DFT results

Ca2ThBr6 (P21/m) by r2SCAN+rVV10 → ΔEf -2.0 eV per atom
Ti5Au4N4 (R-3m, no. 166) by r2SCAN meta-GGA → shear modulus 76.3 GPa, modulus of elasticity 203 GPa
ScMn6Ga2Ge4 (P6/mmm) by r2SCAN meta-GGA (remark: the magnetic order is undecided) → largest atomic magnetic moment 2.57 μ_B, saturation magnetization 0.86 T, spin polarization ratio at the Fermi energy (absolute value) 37 %, E(lowest non-FM order) − E(FM) 1 meV per magnetic atom
Mg2Cu2S3 (R-3m, no. 166) by HSE06 hybrid DFT → computed minimum direct energy gap 2.72 eV
Pd3Ni2Rb5F15 (R-3m, no. 166) by r2SCAN+U → net spin moment 0.0 Bohr magnetons per atom
WMnAg2O6 (Fm-3m, no. 225) by r2SCAN meta-GGA → net spin moment 0.0 Bohr magnetons per atom
Re3Ti3Si2B (P-62m, no. 189), non-spin-polarized by r2SCAN meta-GGA → atomic volume 13 Å³/atom
brizziite (NaSbO3) by DFT (PBE) → atomic volume 14 Å³/atom [experiment: volume 12.92 Å³/atom (diffraction)]
ordered Hf1.5Zr1.5Te3S2 (R-3m, no. 166), non-spin-polarized by r2SCAN+rVV10 → computed bandgap 0.0 eV
Zn2Pt2K (I4/mmm, no. 139) by r2SCAN meta-GGA → net spin moment 0.0 Bohr magnetons per atom
HfNiCl6 (R-3, no. 148) by r2SCAN+U → shear modulus 25.3 GPa, modulus of elasticity 60 GPa
CsCl-type InSb by r2SCAN meta-GGA → ρ_calc 7.29 g/cm^3, energy relative to competing phases 395 meV per atom, E_coh per atom 2.33 eV per atom, D(EF) 0.55 per eV per atom [experiment: InSb (F-43m): cohesive energy 523 kJ/mol; InSb (zincblende, F-43m): density 5780 kg/m³, or 5.78 g/cm³ (298 K)]
SnAuGd (P63mc, no. 186) by r2SCAN meta-GGA → net spin moment 0.0 Bohr magnetons per atom
CsC2N3 (P1) by r2SCAN+rVV10 → net spin moment 0.0 Bohr magnetons per atom
Rb2SiF6 (Fm-3m, no. 225) by r2SCAN+rVV10 → bulk modulus B 25 GPa
BeCaF4 (I41/amd, no. 141) by DFT (PBE) → ρ_calc 2.77 g/cm^3, energy relative to competing phases -28 meV per atom, E_coh per atom 5.33 eV per atom